Calculated properties

formula & space group & method & remark & volume per atom [Å³ per atom] & experiment \\
\hline
MgB₄ & Pnma, orthorhombic & MS2 & - & 8.8 & volume = 9.04 Å³/atom (diffraction) \\
ScAu2 & I4/mmm & rev-vdW-DF2 & - & 18.3 & - \\
1T-TiTe₂ & P3̄m1, trigonal & revPBE+D3 & - & 24.2 & volume = 26.76 Å³/atom (diffraction) \\
BaCuTeF & P4/nmm, tetragonal & r²SCAN & - & 23.0 & - \\
antifluorite Na₂O & - & SCAN & - & 13.7 & volume = 14.25 Å³/atom (diffraction) \\
kesterite-type Cu₂ZnGeSe₄ & - & HSE & - & 22.1 & Cu2ZnGeSe4 (I-42m): volume = 21.73 Å³/atom (diffraction) \\
SbF3 & Ama2 & MS2 & - & 16.4 & volume = 16.76 Å³/atom (diffraction) \\
orthorhombic LaGaO₃ & Pnma, orthorhombic & r²SCANh & - & 11.7 & volume = 11.74 Å³/atom (diffraction) \\
RbTbSe₂ & R3̄m, rhombohedral & GGA-PBEsol & - & 29.8 & volume = 30.37 Å³/atom (153 K, diffraction) \\
TaCl₄ & C2/m, monoclinic & r²SCAN & - & 26.1 & volume = 24.57 Å³/atom (diffraction) \\
Hf2Au & I4/mmm & optB86b-vdW & - & 20.1 & volume = 20.19 Å³/atom (diffraction) \\
Ag₇PbP₃S₁₂ & P2₁/c, monoclinic & vdW-DF-cx & - & 20.9 & volume = 21.37 Å³/atom (293 K, diffraction) \\
B2 RhGa & Pm3̄m, cubic & RPBE & - & 14.3 & volume = 13.55 Å³/atom (diffraction) \\
Bi₂O₂Se & I4/mmm, tetragonal & revPBE & - & 19.5 & volume = 18.49 Å³/atom (diffraction) \\
Pb₇O₄(BO₃)Br₃ & C2/c, monoclinic & PBE0 & - & 22.3 & volume = 21.17 Å³/atom (293 K, diffraction) \\
Sr(N₃)₂ & Fddd, orthorhombic & revPBE+D3 & - & 15.3 & - \\
AlVTe₂O₈ & P2₁/c, monoclinic & r²SCAN & - & 13.1 & volume = 13.05 Å³/atom (298 K, diffraction) \\
filled skutterudite CeOs₄P₁₂ & - & r²SCAN+rVV10 & - & 15.5 & - \\
Ba₆SbB₃S₁₂ & P2₁/c, monoclinic & SCAN & - & 25.9 & volume = 25.59 Å³/atom (293 K, diffraction) \\
famatinite-type Cu₃SbSe₄ & - & rVV10 & - & 23.9 & volume = 22.59 Å³/atom (diffraction) \\
C15 NbCr₂ & - & optB86b-vdW & - & 13.7 & volume = 14.13 Å³/atom (diffraction) \\
A15 Nb₃Pb & - & r²SCAN0 & - & 18.9 & volume = 18.96 Å³/atom (diffraction) \\
D022 TiAl₃ & I4/mmm, tetragonal & optB88-vdW & - & 15.9 & - \\
Td-WTe₂ & - & RPBE & it relaxed far from the starting structure & 36.1 & - \\